Calculated properties

* TiZrO4 (R-3m), at 10 GPa: PET-OMat-S (machine-learned potential) volume 10 Å^3/atom
* L12 Pd3La: PET-MAD-S 1.6 (machine-learned potential) volume 18 Å^3/atom; vs measured: volume = 18.89 Å³/atom (diffraction)
* TaNbC2 (R-3m), +3.6% biaxial strain in the (0001) plane: GGA-PBE volume 12 Å^3/atom
* Cu6S3SeTe2 (#156): PET-OMat-S (machine-learned potential) volume 20 Å^3/atom
* In3AlGaP5 (Cm): GGA-PBEsol volume 23 Å^3/atom
* NiTaGe2 (#139): GGA-PBEsol volume 15 Å^3/atom
* Zn2PCl (#156): PBE+D3(BJ) volume 22 Å^3/atom
* Al2IrCo (#123): GGA-PBEsol volume 12 Å^3/atom
* ZnHg3Cd2Te6 (#156), ordered P3m1 structure with 40% unlike-atom pairs: GGA-PBEsol volume 33 Å^3/atom
* zirconium disulphide (#14): LDA volume 19 Å^3/atom
* Ni4Ti3 (#148): PET-OMAD-S (machine-learned potential) volume 13 Å^3/atom; vs measured: volume = 13.23 Å³/atom (diffraction)
* TaScBa2S6 (#148): PET-OMat-S (machine-learned potential) volume 24 Å^3/atom
* NbO2 (I41/a), -1.5% biaxial strain in the (001) plane: MACE-MPA-0 (machine-learned potential) volume 12 Å^3/atom
* Ni12NdEuP7 (#174): PBE+U volume 13 Å^3/atom
* HgPbSeTe (#123), at a pressure of 6 GPa: GGA-PBEsol volume 26 Å^3/atom
* boron monoarsenide (#194): LDA volume 18 Å^3/atom; vs measured: BAs (F-43m): volume = 13.63 Å³/atom (diffraction)